First-principles data

Crystal	Symmetry	Case	Method	Result	experiment
Mg2GeZnS4	P4mm	-	PET-OMAD-S (machine-learned potential)	elastic constant C44 40.61 GPa; Poisson's ratio (Hill average) 0.239; longitudinal speed of sound in a polycrystal 6.045 km/s; transverse speed of sound in a polycrystal 3.540 km/s; elastic Debye temperature 450.8 K	-
ordered Sn₀.₅Ge₀.₅Te₂	P-3m1	-	DFT-LDA	elastic constant C44 16.03 GPa; Poisson's ratio (Hill average) 0.392	-
low quartz (silica)	-	-	PET-OMat-S (machine-learned potential)	elastic constant C44 54.10 GPa; Poisson's ratio (Hill average) 0.095; longitudinal speed of sound in a polycrystal 6.183 km/s; transverse speed of sound in a polycrystal 4.137 km/s; elastic Debye temperature 568.1 K	C44 58.26 GPa (α-quartz), Poisson's ratio 0.078 (α-quartz, single crystal, 298 K, adiabatic, isotropic average from single-crystal data), longitudinal speed of sound 6.05 km/s (α-quartz, 298 K), transverse speed of sound 4.05 km/s (from the elastic constants, on a single crystal), Debye temperature 572 K (alpha-quartz, single crystal, 298 K, from elastic constants)
Mn₆TaPtN₂	P4/mmm	-	PET-OMat-S (machine-learned potential)	elastic constant C44 82.14 GPa; Poisson's ratio (Hill average) 0.230; longitudinal speed of sound in a polycrystal 4.828 km/s; transverse speed of sound in a polycrystal 2.858 km/s; elastic Debye temperature 418.7 K	-
ordered Sb₂Te₀.₅Se₀.₅	P-3m1	-	SevenNet-0 (machine-learned potential)	elastic constant C44 10.67 GPa; Poisson's ratio (Hill average) 0.349; longitudinal speed of sound in a polycrystal 2.877 km/s; transverse speed of sound in a polycrystal 1.385 km/s; elastic Debye temperature 147.3 K	-
Ga₃Al₃PAs₅	P3m1	cell parameters taken from In₃Al₃PAs₅	PET-OMat-S+D3(BJ) (machine-learned potential)	elastic constant C44 34.14 GPa; Poisson's ratio (Hill average) 0.140; longitudinal speed of sound in a polycrystal 4.878 km/s; transverse speed of sound in a polycrystal 3.158 km/s; elastic Debye temperature 352.5 K	-
Co₂PtPd	P4/mmm	-	EAM (force field)	elastic constant C44 97.74 GPa; Poisson's ratio (Hill average) 0.358; longitudinal speed of sound in a polycrystal 4.722 km/s; transverse speed of sound in a polycrystal 2.223 km/s; elastic Debye temperature 316.9 K	-
Al₄Te₂SeS	P3m1	-	PET-OMAD-S+D3(BJ) (machine-learned potential)	elastic constant C44 15.48 GPa; Poisson's ratio (Hill average) 0.234	-
FeCo4Ni3	P3m1	-	PET-OMat-S (machine-learned potential)	elastic constant C44 69.96 GPa; Poisson's ratio (Hill average) 0.275; longitudinal speed of sound in a polycrystal 5.489 km/s; transverse speed of sound in a polycrystal 3.058 km/s; elastic Debye temperature 458.7 K	-
YScAlN₃	P3m1	-	SevenNet-l3i5 (machine-learned potential)	elastic constant C44 102.0 GPa; Poisson's ratio (Hill average) 0.281; longitudinal speed of sound in a polycrystal 7.907 km/s; transverse speed of sound in a polycrystal 4.365 km/s; elastic Debye temperature 640.3 K	-
AsSbSe3	R3m	-	PET-OMAD-S+D3(BJ) (machine-learned potential)	elastic constant C44 35.56 GPa; Poisson's ratio (Hill average) 0.269	-
CdZnS2	P-4m2	-	PET-MAD-S 1.6 (machine-learned potential)	elastic constant C44 31.95 GPa; Poisson's ratio (Hill average) 0.348; longitudinal speed of sound in a polycrystal 4.644 km/s; transverse speed of sound in a polycrystal 2.244 km/s; elastic Debye temperature 266.8 K	-
Ge7Si3	R3m	-	Tersoff (force field)	elastic constant C44 51.14 GPa	-
LiWRu₂	Fm-3m	-	r2SCAN meta-GGA	elastic constant C44 89.82 GPa; Poisson's ratio (Hill average) 0.327; longitudinal speed of sound in a polycrystal 5.464 km/s; transverse speed of sound in a polycrystal 2.771 km/s; elastic Debye temperature 387.4 K	-
Ruddlesden–Popper Ba₃Sn₂O₇	-	-	SevenNet-0 (machine-learned potential)	elastic constant C44 47.16 GPa; Poisson's ratio (Hill average) 0.273; longitudinal speed of sound in a polycrystal 5.269 km/s; transverse speed of sound in a polycrystal 2.944 km/s; elastic Debye temperature 386.4 K	-
lonsdaleite (carbon)	P6₃/mmc	-	PET-OMat-S (machine-learned potential)	elastic constant C44 465.8 GPa	-
D022 NbAl3	I4/mmm	-	PET-MAD-S 1.6 (machine-learned potential)	elastic constant C44 99.75 GPa; Poisson's ratio (Hill average) 0.191; longitudinal speed of sound in a polycrystal 7.366 km/s; transverse speed of sound in a polycrystal 4.551 km/s; elastic Debye temperature 596.1 K	-
Ta₅Al₂C₃	R-3m	-	PET-OMat-S (machine-learned potential)	elastic constant C44 149.9 GPa; Poisson's ratio (Hill average) 0.247; longitudinal speed of sound in a polycrystal 5.582 km/s; transverse speed of sound in a polycrystal 3.236 km/s; elastic Debye temperature 444.8 K	-
rock-salt hafnium nitride	Fm-3m	-	DFT (PBEsol)	elastic constant C44 122.4 GPa; Poisson's ratio (Hill average) 0.259; longitudinal speed of sound in a polycrystal 6.058 km/s; transverse speed of sound in a polycrystal 3.456 km/s; elastic Debye temperature 508.6 K	C44 150 GPa (295 K, neutron scattering), Poisson's ratio 0.28 (sound velocity), Debye temperature 291 K (NaCl type, 298 K, diffraction, X-ray Debye-Waller factors)
Ga₂Al₃As₄Sb	R3m	-	PET-OMat-S (machine-learned potential)	elastic constant C44 31.86 GPa	-
chromium	Im-3m	-	DFT (PBEsol)	elastic constant C44 101.4 GPa; Drude plasma energy (mean over directions) 7.373 eV; resistivity times mean free path, ρλ (mean over directions) 5.674 10⁻¹⁶ Ω m²; Poisson's ratio (Hill average) 0.301; longitudinal speed of sound in a polycrystal 7.676 km/s; transverse speed of sound in a polycrystal 4.093 km/s	C44 100 GPa (bcc, single crystal, 300 K, adiabatic), Poisson's ratio 0.21 (isotropic), longitudinal speed of sound 6850 m/s, or 6.85 km/s (A2 (bcc), 323 K), transverse speed of sound 3.992 km/s (298 K, quasi-isotropic)
Rb2InGaSe4	I-42m	-	PET-OMat-S (machine-learned potential)	elastic constant C44 6.65 GPa	-
SrHg	Pm-3m	-	PBE+D3	elastic constant C44 20.28 GPa; Poisson's ratio (Hill average) 0.261; longitudinal speed of sound in a polycrystal 2.650 km/s; transverse speed of sound in a polycrystal 1.506 km/s; elastic Debye temperature 158.8 K	-
CoAgSn₂	P-3m1	-	MACE-MPA-0 (machine-learned potential)	elastic constant C44 39.03 GPa; Poisson's ratio (Hill average) 0.310; longitudinal speed of sound in a polycrystal 3.780 km/s; transverse speed of sound in a polycrystal 1.985 km/s; elastic Debye temperature 243.1 K	-